Simulation summary

* I-aurous bromide: PBE+D3(BJ) volume per atom 27.9 Å^3/atom [experimental value: volume = 27.85 Å³/atom (diffraction)]